Simulation summary

| crystal | symmetry | case | theory | remark | computed bandgap [eV] | observed |
|---|---|---|---|---|---|---|
| HfVO4 | P-4m2 | under 20 GPa | HSE | - | 1.22 | - |
| Mg3ZnSi2O8 | R-3m | +1.6% biaxial strain in the (0001) plane | HSE06@PBE | - | 5.11 | - |
| ordered Hf0.5Zr0.5O2 | C2/m | - | HSE06@PBE | - | 5.47 | - |
| ordered PbS0.5Se0.5 | R-3m | - | r²SCAN | - | 0.68 | PbS0.5Se0.5 (alloy, Fm-3m): band gap = 0.33 eV (300 K) |
| ordered Si0.5Ge0.5 | Pnma | - | PBE0 | - | 1.54 | Si0.5Ge0.5 (alloy, amorphous): optical gap = 1.43 eV (film, hydrogenated a-Si,Ge:H, about 50 at.% Ge, magnetron sputtered, Tauc plot) |
| BAl3As4 | P-4m2 | - | GW (G₀W₀@PBE) | - | 1.52 | - |
| Zn2SeTe | P3m1 | - | HSE | - | 1.67 | ZnSe0.5Te0.5 (alloy, F-43m): band gap = 2.12 eV |
| Ga4TeSe3 | P2/m | - | PBE+D3 | - | 0.68 | - |
| NbTi3Si2Ge2 | Pm | +3% biaxial strain in the (001) plane, other dimensions held | GGA-PBE | - | 0.00 | - |
| ordered CdSn0.5Si0.5O3 | R3 | - | HSE06@PBE | - | 3.25 | - |
| CsAu3Se2 | P-3m1 | fixed RbAu3Se2 cell | HSE06@PBE | - | 2.40 | - |
| Sb2Se3 | C2/m | - | HSE | doubtful: the step to a band edge, which was taken from another method's bands, may not hold here | 0.53 | Sb2Se3 (Pnma): band gap = 1.2 eV (300 K) |
| ferrite (Fe) | - | - | optB88-vdW | - | 0.00 | band gap = 0 eV (a metal, no gap) |
| ordered GeS0.5Se0.5 | Pmn21 | under 1.5 GPa | PBE0@PBE | - | 2.09 | GeS0.5Se0.5 (alloy, Pnma) at ambient pressure: band gap = 1.28 eV (optical absorption) |
| ordered ZnSn0.5Ge0.5O3 | R3 | (0001) plane strained biaxially by +2.4% | LDA | - | 1.71 | - |
| ordered Al0.5In0.5N | R3m | - | WC | - | 0.81 | Al0.5In0.5N (alloy, wurtzite, P63mc): optical gap = 2.56 eV (film, sputtered on sapphire, degenerate n-type 10^20-10^21 cm-3, Burstein-Moss shifted) |
| HT-clinoenstatite MgSiO3 | - | (001) plane strained biaxially by +1.5% | GGA-PBE | - | 4.55 | unstrained MgSiO3 (enstatite, Pbca): band gap = 8.8 eV (300 K, normal-incidence specular reflectance) |
| Sb2V2P3Cl3 | Pmm2 | - | GGA-PBEsol | - | 0.00 | - |
| YPdTlO4 | I4mm | - | RPBE | - | 0.00 | - |
| CsTlF3 | Fm-3m | (110) plane strained biaxially by -0.8% | AM05 | - | 2.13 | - |
| MnCoAsCl | P3m1 | under 4 GPa | optB86b-vdW | - | 0.00 | - |
| ordered InTe0.25Se0.5S0.25 | P3m1 | - | LDA | doubtful: the gap is so narrow that the bands may be crossed or inverted | 0.04 | - |
| TiPtSi4 | Amm2 | fixed TiNiSi4 cell | GGA-PBEsol | - | 0.00 | - |
| hexagonal CdSe | - | uniaxial strain ε = +1.5% along [0001] | HSE06@PBE | - | 1.40 | unstrained CdSe (P63mc): band gap = 1.7 eV (300 K) |
| MoSeTe | P-6m2 | (0001) plane strained biaxially by +1% | PBE+rVV10L | - | 0.50 | - |
| Rb2PbSeSO6 | R-3m | - | GGA-PBE | - | 2.71 | - |
| BaSnS2 | P21/c | - | B3LYP | - | 2.86 | band gap = 2.4 eV (monoclinic) |
| PdAuSn8 | C222 | - | revTPSS | - | 0.00 | - |
| Ta2O5 | Cmmm | - | HSE | - | 3.51 | Ta2O5 (phase not stated): band gap = 4.2 eV (300 K) |
| InGaO3 | R-3 | under 16 GPa | LDA | - | 2.23 | InGaO3 (β-Ga2O3 type, C2/m) at ambient pressure: band gap = 3.3 eV (approximate) |
| ordered CrW0.5Mo0.5N2 | P3m1 | (0001) plane strained biaxially by +1.6% | MS2 | - | 0.00 | - |
| Co2NiCu | Pmm2 | (001) plane strained biaxially by -2.4% | r²SCAN | - | 0.00 | - |